crystal; symmetry; system; theory; remark; result; experiment
Mg14AgIn; P3m1; -; r2SCAN meta-GGA; -; V/N 21.6 A^3/atom; -
pyrochlore lanthanum zirconium oxide; -; -; HSEsol, of the electrons alone, at long wavelengths; -; "index of refraction (n) 2.056; optical birefringence 0.000"; -
Li5MnF8; Cmmm; -; r2SCAN+U, with HSE06's ε∞; -; "wavenumber of the highest vibrational mode at the Brillouin zone center with TO–LO splitting 685 cm⁻¹; static birefringence 1.21"; -
Pb6WO6(BO3)2; Cmcm; -; DD-RSH-CAM with spin-orbit coupling; -; theoretical excess of the smallest direct bandgap over the fundamental bandgap at the DD-RSH-CAM level 0.03 eV; -
TiVPbC; P-3m1; -; r2SCAN meta-GGA; -; K0 124 GPa; -
Zr2CuSb3; P-4m2; -; r2SCAN meta-GGA; -; V/N 24.6 A^3/atom; volume = 22.51 Å³/atom (diffraction)
Cd2ZnSe3; Imm2; -; AMSET without the carriers' screening of phonons (r2SCAN's bands fitted to HSE06's, with spin-orbit coupling); -; "AMSET-calculated electron mobility μe at 900 K 95 cm2/V·s; AMSET power factor at 900 K and optimal electron doping 4.8 μW/(cm K²); AMSET-predicted Seebeck coefficient α at 900 K for 10¹⁹ cm⁻³ electron doping -189 μV K⁻¹; peak n-type ZT at 900 K with an assumed lattice thermal conductivity 0.34; second-best-axis μn at 900 K computed with AMSET 96 cm2/V·s; intrinsic electron–polar-phonon scattering rate at 900 K 121.5 per ps"; -
MgNi9O10; P-1; -; HSE06, on the structure from r2SCAN+U; -; electronic dielectric constant 4.85; -
K5Bi2Sb2; C2/m; -; r2SCAN+rVV10; -; theoretical Eg 0.00 eV; -
ZrW3N4; Pm-3m; -; r2SCAN, for the best-conducting or the mean polarisation; above a zero of ε1 at 4.77 eV that is too damped to count; lowest plasmon energy ħω_p (highest-conductivity or averaged polarization) 19.20 eV; -
ZnAlAsSe; R3m; -; DD-r2SCANH with spin-orbit coupling; -; theoretical Eg 2.64 eV; -
Mg2HgCdS4; I-42m; (101) surface; r2SCAN meta-GGA; -; specific surface energy 0.66 J m⁻²; -